Crystal  Space group  System  Theory  Remark  Result  measured
Mg2Hf5Zr3Zn2  Imm2  -  DFT-r2SCAN  -  atomic volume 21.3 Å^3/atom  -
SnHgS2  R3m  -  DFT (LDA)  -  electron effective mass 0.25 m0  -
MgYPdAu  F-43m  -  DFT-r2SCAN  -  a-axis lattice constant 6.806 Å; crystallographic density Dx 8.776 g/cc; mean nearest-neighbour distance 2.947 Å  -
GeBi2Te4  R-3m  -  DFT (LDA)  without LO-TO splitting  maximum zone-center phonon frequency (no LO-TO splitting) 153 cm-1  highest zone-centre phonon = 152 cm⁻¹ (single crystal, 300 K, Raman scattering)
Ti4AgInN2  P-6m2  -  DFT (LDA)  doubtful: it includes the strain energy of another functional's geometry  formation energy from the elements -1.39 eV/atom  -
Nb7Ta  I4/mmm  -  GFN1-xTB (tight binding)  -  shear modulus (VRH average) 42.14 GPa; Hill Young's modulus EH 112.5 GPa; elastic stiffness c11 175.1 GPa; elastic stiffness c12 75.30 GPa; elastic stiffness c13 90.38 GPa; elastic stiffness c33 158.2 GPa  -
Ta7In  Fm-3m  -  DFT-PBEsol  -  lowest zone-centre optic mode frequency (negative when imaginary) 58.98 cm-1  -
Ta2TiMoP4  Pmm2  -  DFT-r2SCAN  -  atomic volume 15.3 Å^3/atom  -
ZrPdAg  P4/nmm  -  DFT-r2SCAN  -  ρ × λ parallel to the c axis 23.90 10⁻¹⁶ Ω m²  -
Ti6Sc2O  P-3m1  -  PBEsol+DMFT  -  theoretical bandgap 0.00 eV  -
CsAcSSe  R3m  -  SevenNet-l3i5+D3(BJ) (machine-learned potential)  -  shear modulus (VRH average) 13.76 GPa; Hill Young's modulus EH 35.48 GPa; elastic stiffness c11 46.31 GPa; elastic stiffness c12 18.28 GPa; elastic stiffness c13 17.62 GPa; elastic stiffness c33 53.57 GPa  -
NaAlPoTe  Ima2  -  r2SCAN+D3(BJ)-ATM  doubtful  harmonic mean of the directional hole effective masses 0.626 m0  -
Fe5Co  P-62m  -  WC  -  theoretical bandgap 0.00 eV  -
GaCl  C2/m  +3.6% shear strain between [100] and [010]  HSE06+D3  without LO-TO splitting  maximum zone-center phonon frequency (no LO-TO splitting) 321 cm-1  -
ScGaN2  P2/m  -2.4% biaxial strain in the (100) plane  DFT-r2SCAN  -  lowest zone-centre optic mode frequency (negative when imaginary) 82.93 cm-1  -
α-lithium iodate  -  +1.6% biaxial strain in the (0001) plane  HSE06+BSE  -  binding energy of the lowest Q = 0 exciton 1.260 eV; photon energy of the first optically allowed exciton resonance 4.144 eV; refractive index at λ = 589 nm from the Bethe–Salpeter equation 2.049  unstrained LiIO3 (P63): refractive index = 1.86 (single crystal)
La2IrCuC  P4/mmm  -  r2SCAN+rVV10  -  formation energy from the elements -0.41 eV/atom  -
Rb2Sr2AsSb  P4mm  on the lattice of Rb2Ca2AsSb  DFT-PBEsol  -  theoretical bandgap 1.22 eV  -
Sc2InS  R3m  -  DFT (LDA)  doubtful  average Fermi velocity 3.549 10⁵ m/s  -
NbPSe  Immm  -  SevenNet-0 (machine-learned potential)  without LO-TO splitting  maximum zone-center phonon frequency (no LO-TO splitting) 384 cm-1  -
Ag2Au3Zn  P4/mmm  -  DFT-PBEsol  -  bulk modulus 145 GPa  -
InGa6As7  R3m  -  DFT-PBEsol  -  bulk modulus 66 GPa  -
MgMo4AlC2  P-6m2  -  r2SCAN+SOC  -  N(E) within ~0.2 eV of EF 0.522 states/eV per atom  -
ScAgS2  R-3m  -  DFT-PBEsol  doubtful  electron effective mass 0.39 m0  -